{"formula": "alpha-quartz silicon dioxide", "sg": "P3_121", "expt.": "static permittivity = 4.4 (α-quartz)", "xc": "PBE", "static dielectric constant": 4.6}
{"formula": "orthorhombic hafnium zirconium titanium oxide (HfZr2TiO8)", "sg": "Pmm2", "xc": "LDA", "length of lattice vector a [Å]": 3.493, "cell parameter along the b axis [Å]": 6.992, "length of lattice vector c [Å]": 5.096, "mass per unit volume [g/cm^3]": 7.162, "avg. NN distance rNN [Å]": 1.984, "shortest Zr nearest-neighbour distance [Å]": 1.982}
{"formula": "InGa3Te4", "sg": "P3m1", "xc": "PBE+D3(BJ)", "GH [GPa]": 16.57, "Young's modulus E in the Hill approximation [GPa]": 41.09, "C11 [GPa]": 66.66, "C12 [GPa]": 19.71, "C13 [GPa]": 11.83}
{"formula": "orthorhombic Li5Cl4Br", "sg": "Immm", "case": "under biaxial strain of +2.4% in the (010) plane", "xc": "PBEsol", "largest Br–ligand distance in the first coordination shell [Å]": 2.731, "relative change in the (010) interplanar spacing [%]": -1.508}
{"formula": "monoclinic GeSi3O8", "sg": "C2/m", "case": "under biaxial strain of +2% in the (010) plane, other dimensions fixed", "xc": "rigid-ion Morse (force field)", "energy relative to the unstrained structure [meV atom⁻¹]": 11.57, "mean biaxial stress (tension positive) [GPa]": 10.02}
{"formula": "monoclinic Na2CO3 (soda ash)", "sg": "C2/m", "case": "under biaxial strain of +2% in the (010) plane, other dimensions fixed", "xc": "r2SCAN", "avg. NN distance rNN [Å]": 1.680, "shortest Na nearest-neighbour distance [Å]": 2.303, "largest Na–ligand distance in the first coordination shell [Å]": 3.224}
{"formula": "monoclinic CuGaSi2O6", "sg": "C2/c", "case": "with the lattice vectors of CuAlSi2O6", "xc": "PBEsol", "harmonic average of the effective mass of holes over crystal directions [m_0]": 4.828}
{"formula": "cubic titanium(IV) sulfide", "sg": "Fd-3m", "case": "under biaxial strain of +1.5% in the (001) plane", "expt.": "unstrained TiS2 (C2/m): volume = 39.12 Å³/atom (diffraction)", "xc": "PBE", "atomic volume [A^3/atom]": 20.0}
{"formula": "tetragonal GaBP2", "sg": "P-4m2", "case": "at p = 10 GPa", "xc": "PBEsol", "atomic volume [A^3/atom]": 14.4}
{"formula": "orthorhombic tin hafnium oxide (SnHfO4)", "sg": "Pnc2", "xc": "PBE", "atomic volume [A^3/atom]": 12.5}
{"formula": "orthorhombic hafnium vanadium molybdenum nitride (HfVMo2N4)", "sg": "Pmm2", "xc": "r2SCAN", "density of states N(E) averaged over approximately EF ± 0.2 eV [states/eV per atom]": 0.309}
{"formula": "orthorhombic zinc silicon nitride", "sg": "Pna2_1", "xc": "PET-MAD-S 1.6 (machine-learned potential)", "atomic volume [A^3/atom]": 10.3}